Computed values

SevenNet-0 (machine-learned potential) gives a neutral N vacancy (next to 2 Mo and 4 W) in WMoN2 in Pmc21 (32-atom cell, from the pure elements) a formation energy of 1.73 eV. PET-OMat-S (machine-learned potential) gives the neutral Li vacancy (VLi) (13-fold site) in rhombohedral Li2Si in R-3m, rhombohedral (in the silicon-rich limit, using a cell of 24 atoms) a formation energy of 0.77 eV. GGA-PBEsol gives the neutral Al vacancy (VAl) (site 2 of 4) in rhombohedral Al4HfZrC5 in R3m, rhombohedral (supercell of 33 atoms) a mean outward relaxation of the nearest neighbours around the defect of 0.130 angstrom and a largest atomic shift in the host crystal of 0.136 angstrom. As measured, MoTe2 (2H, P63/mmc) has an optical gap of 0.96 eV (few layers, film, 3 layers, 8 K, FTIR transmittance). rev-vdW-DF2 predicts that an ultrathin sheet of 3R-molybdenum ditelluride (3 monolayers) has a theoretical Eg of 0.80 eV. r²SCAN gives the (010) surface of monoclinic SnSiGe in Cm, monoclinic (H-passivated thin film, t = 4.2 Å) a theoretical Eg^dir of 2.218 eV. GGA-PBEsol gives neutral Li in an interstitial position (Li_i) in spinel zinc manganite (supercell of 28 atoms) (remark: not the ground state; doubtful: the moment doesn't fit the electron count, so bands are partly filled on this k-mesh) a total spin magnetic moment of the cell of 31.66 μ_B and a maximum local spin moment of 3.221 μ_B. GGA-PBEsol predicts that neutral antisite P on the In sublattice (PIn) in zinc-blende indium phosphide in F-43m, cubic (in the indium-rich limit, using a cell of 32 atoms) has a formation energy of 2.73 eV. MACE-MPA-0 (machine-learned potential) gives the (100) surface of tetragonal Pb4SnSe5 in I4/mmm, tetragonal (4.3-Å-thick slab) a surface formation energy of 0.16 J/m². r²SCAN gives Pb substituting for Al in GaAlN2 in C222 (under -0.5% of biaxial strain in the (110) plane ({100} on the underlying cubic axes), 1 in 8) (remark: doubtful: it includes the strain energy of another functional's geometry) a ΔE_sub of 6.64 eV. As measured, Fe (Fm-3m) has a volume of 11.58 Å³/atom (diffraction). EAM (force field) gives cubic iron in Fm-3m, cubic a volume per atom of 12.2 A^3/atom. GGA-PBEsol gives NbW3Si3Ge in Pmm2 a volume per atom of 15.0 A^3/atom. rSCAN predicts that the (001) surface of NaH in Fm-3m (16.8 Å film) (remark: doubtful: it includes the strain energy of another functional's geometry) has a surface formation energy of 0.24 J/m².